DFT results

## Mo3VS8 [Imm2], +1.5% uniaxial strain along [001]
PBE+D3(BJ) results
density of states within about 0.4 eV of the Fermi energy: 0.242 states/eV per atom
energy relative to the unstrained structure: 2.366 meV atom⁻¹
stress along the uniaxial loading direction (positive for tension): 3.024 GPa

## In₄GaSb₂As₃ [R3m, no. 160]
PET-OMat-S (machine-learned potential) results
V/N: 31.1 A^3/atom

## Al₃P₂As [P3m1, no. 156]
LDA results
electron effective mass m*: 0.31 m0

## TaTi₃Si₄ [Pmmm, no. 47], -1.5% uniaxial strain along [100]
PBEsol results
maximum first-shell Si–neighbour separation r_max: 2.906 angstrom
mean transverse strain ε_trans: 0.506 %

## WMoN₂ [Pmm2, no. 25], +0.75% uniaxial strain along [010]
r2SCAN results
maximum first-shell W–neighbour separation r_max: 2.199 angstrom
mean transverse strain ε_trans: -0.198 %

## Ga3ScO6 [R3]
GFN1-xTB (tight binding) results
modulus of rigidity (Hill average): 44.24 GPa
Hill Young's modulus EH: 118.9 GPa
elastic tensor component C11: 223.9 GPa
elastic tensor component C12: 104.8 GPa
elastic tensor component C13: 69.96 GPa
elastic tensor component C33: 209.8 GPa

## antifluorite Li₂O
r2SCAN results
V/N: 8.2 A^3/atom
measured: volume = 8.26 Å³/atom (diffraction)

## hexagonal InGaO3 [P63/mmc]
r2SCAN results
calculated Eg: 2.17 eV
measured: InGaO3 (β-Ga2O3 type, C2/m): band gap = 3.3 eV (approximate)